formula, space group, case, theory, remark, average volume per atom [Å3/atom], experimental value
CaZn3Al4, P4/mmm, -, HSEsol, -, 18.4, -
ZnLiNaGeSe4, Pc, -, PET-OMat-S (machine-learned potential), -, 26.4, -
TlCsGeCl5Br, Imm2, -, r2SCANh, -, 29.1, -
IrTiSi, Pnma, -, DFT-r2SCAN, -, 14.5, -
CuCoHf2, Fm-3m, -, DFT-PBEsol, -, 15.7, -
TlScK2I6, R3, -, DFT-PBEsol, -, 43.0, -
SnCu6TeSe4S4, Imm2, -, PET-MAD-S 1.6 (machine-learned potential), -, 21.0, -
Nb2TaTe6H3, Cm, -, rVV10, -, 21.2, -
GaInAsP, P-4m2, "ε_[001] = -1.5%, uniaxial", GFN1-xTB (tight binding), -, 24.4, -
Hf4SeS, P-6m2, -, DFT-r2SCAN, -, 20.1, -
SiO2, Ibam, -, r2SCAN+D3(BJ), -, 12.6, SiO2 (P3221): volume 12.56 Å³/atom (diffraction)
BaCaAu2Bi2, P-3m1, -, DFT-r2SCAN, -, 29.8, -
Li4PoTe, P4/mmm, -, DFT-PBEsol, -, 23.3, -
Y2LaCu, P4mm, -, DFT-PBEsol, -, 26.9, -
CuNaS, P6_3/mmc, -, DFT (LDA), -, 16.7, -
Zr2TiNb6, Fmmm, at 9 GPa, vdW-DF3-opt2, -, 17.6, -
AlInSb2, R3m, -, PET-OMat-S (machine-learned potential), -, 33.2, -
MnHfCl6, R-3, -, r2SCAN+rVV10, -, 23.5, -
In4As2PSb, I-4, (001) in-plane biaxial strain of +1%, sX-LDA, -, 28.6, -
Mg2SrP2, P-3m1, -, SOGGA, -, 22.6, -
bixbyite Ga2O3, -, P = 4.5 GPa, DFT-r2SCAN, -, 9.7, "Ga2O3 (C2/m) at ambient pressure: volume 10.44 Å³/atom (273 K, diffraction)"
Pd9FeHf2, P-3m1, -, DFT-HSE06, not the ground state, 15.4, -
ZrWCoSi2, I-4m2, -, DFT-PBEsol, -, 14.9, -
GeSi3, Pmma, "ε_[100] = +2%, uniaxial", DFT (LDA), -, 20.6, -